Computed values

crystal & space group & system & observed & method & remark & volume per atom [Å^3/atom] \\
\hline
MgHg2ZnTe4 & R3m & - & - & MACE-MPA-0 (machine-learned potential) & - & 34.6 \\
CMg$_{2}$NTi$_{4}$ & P-3m1 & -3% uniaxial strain along [0001] & - & rMS-RPBEl & - & 14.9 \\
InNiO$_{6}$Sc$_{2}$ & R3 & - & - & DFT (PBEsol) & - & 11.1 \\
CaZn3In & I4mm & - & - & r2SCAN meta-GGA & - & 20.7 \\
AuPd$_{5}$Sb$_{3}$ & P6$_{3}$/mcm & at 2.5 GPa & - & HSE06 hybrid DFT & - & 17.4 \\
MnPtCu2 & P4/mmm & at 2.5 GPa & - & r2SCAN meta-GGA & - & 13.1 \\
Pd5AuCu8 & Amm2 & at 5 GPa & - & optB88-vdW & - & 13.2 \\
In$_{3}$N$_{2}$Sc$_{9}$ & P-3m1 & - & - & DFT (PBEsol) & - & 18.7 \\
Al$_{4}$ScY$_{3}$ & Im-3m & - & - & PET-OMAD-S (machine-learned potential) & - & 21.7 \\
Hf3Ni4 & I4/mmm & - & - & DFT (PBEsol) & - & 14.8 \\
Mo$_{7}$Ni & Im-3m & - & - & DFT (PBEsol) & - & 14.8 \\
C$_{6}$H$_{8}$Al$_{2}$O$_{4}$ & P-1 & at 4.5 GPa & - & PET-OMat-S+D3(BJ) (machine-learned potential) & - & 8.3 \\
MnO$_{4}$Rh & P2$_{1}$ & - & - & r2SCAN+D3(BJ) & doubtful & 11.1 \\
Co$_{2}$NiRuSi$_{2}$ & P3m1 & - & - & DFT (PBEsol) & - & 11.0 \\
naphthalene (C$_{10}$H$_{8}$) & - & at 0.5 GPa & C10H8 (P21/c) at ambient pressure: volume = 9.50 Å³/atom (80 K, diffraction) & HSE06+D3 & - & 9.1 \\
Ge$_{4}$PbSe$_{5}$ & Immm & - & - & SevenNet-l3i5 (machine-learned potential) & - & 24.4 \\
AgMnTe$_{2}$Tl & F222 & at 1 GPa & - & DFT (PBEsol) & - & 25.9 \\
Zr2PtNiSi4 & Cmc21 & - & - & r2SCAN meta-GGA & - & 15.8 \\
O$_{5}$Sn$_{2}$Zn & C2/c & - & - & r2SCAN meta-GGA & - & 13.9 \\
C$_{8}$H$_{32}$N$_{4}$O$_{16}$P$_{4}$ & I-4 & - & - & r2SCAN+D3(BJ) & - & 8.7 \\
CaCl$_{6}$Li$_{2}$Pb & R3 & +1.5% uniaxial strain along [0001] & - & r2SCAN meta-GGA & - & 24.1 \\
NbSeTa & P4mm & - & - & r2SCAN+D3(BJ) & - & 18.7 \\
MgP$_{2}$Pb & I-42d & - & - & GAM & - & 26.9 \\
C$_{2}$H$_{8}$IN & C2/m & at 4.5 GPa & - & optB88-vdW & - & 9.0 \\